DFT results

[r²SCAN] InAgCs₂I₆ double perovskite: density = 4.92 g/cm3, E_hull (compound itself excluded from the hull) = 36 meV per atom, crystal binding energy relative to isolated atoms = 2.46 eV/atom
[r²SCAN+rVV10] RbRuF6 in R-3: theoretical direct gap Eg^dir = 2.26 eV
[r²SCAN+rVV10] KBrO₃ in R3m: density = 3.42 g/cm3, E_hull (compound itself excluded from the hull) = 115 meV per atom, crystal binding energy relative to isolated atoms = 2.91 eV/atom; vs expt.: density 3270 kg/m³ (291 K)
[PBE] TiNiSi in F-43m: density = 5.15 g/cm3, crystal binding energy relative to isolated atoms = 5.63 eV/atom
[DD-r²SCANH] Mg₂CaN₂ in P-3m1: DD-r2SCANH minimum direct gap minus fundamental gap = 0.00 eV
[r²SCAN+rVV10] alpha-CrO₂H in R3m: theoretical direct gap Eg^dir = 2.91 eV
[r²SCAN] Be₅K₂P₄ in Cm: ΔEf = -0.41 eV/atom
[r²SCAN+rVV10] CdBaO₂ in Pnma: mean atomic volume = 16.7 Å3/atom; vs expt.: volume 16.86 Å³/atom (diffraction)
[r²SCAN+rVV10] TlSBr₇ in R3: magnetic moment = 0.00 Bohr magnetons per atom
[r²SCAN] PaLaO₄ in I4₁/amd: mean atomic volume = 14.0 Å3/atom
[r²SCAN+rVV10] Ga2Al2SeS3 in P3m1: magnetic moment = 0.00 Bohr magnetons per atom
[r²SCAN+rVV10] Cs2CaBr4 in Pbam: mean atomic volume = 39.7 Å3/atom
[r²SCAN] Re3MnRu in C2/m: theoretical E_gap = 0.00 eV
[r²SCAN+rVV10] Mg5O3(TeO3)2 in P1: theoretical direct gap Eg^dir = 3.01 eV
[r²SCAN] Ni4PtAu in P4/mmm: density = 13.74 g/cm3, E_hull (compound itself excluded from the hull) = 91 meV per atom, crystal binding energy relative to isolated atoms = 4.59 eV/atom, density of states at the Fermi energy = 0.82 per eV per atom
[r²SCAN] Ga₆Zn₄Ag₂Sr₃ in I4/mmm: mean atomic volume = 20.7 Å3/atom
[PBE] LaSbSe in P4/nmm: density = 6.63 g/cm3, E_hull (compound itself excluded from the hull) = -99 meV per atom, crystal binding energy relative to isolated atoms = 4.71 eV/atom, density of states at the Fermi energy = 0.10 per eV per atom
[PBEsol+DMFT at 600 K with a fixed double counting] Ga₃Co₅ in Cmmm, double counting: fixed, kelvin: 600: smaller of the magnetic-ion shares of the valence and conduction band edge states in DMFT, taken as 0 when no gap exists or a wide band sets it = 0.0 %
[HSE06] AuNaF₄ in I4/mcm: theoretical E_gap = 4.45 eV
[r²SCAN] PtFeO₄ in P2₁/m: mean atomic volume = 10.5 Å3/atom
[r²SCAN] Th₂CuSmN₄ in P-3m1: density = 8.78 g/cm3, E_hull (compound itself excluded from the hull) = 79 meV per atom
[r²SCAN] ScBe₃N₃ in P6₃/mmc: magnetic moment = 0.00 Bohr magnetons per atom
[r²SCAN+U] Rb2FeTiO4 in Fddd (remark: the magnetic order is undecided): maximum local magnetic moment = 3.25 Bohr magnetons, Js = 0.00 T, energy by which FM order is favored over the best competing order = 0.0 meV per magnetic atom
[r²SCAN] Co₄Mn₄N in I4/mmm: compression modulus = 171 GPa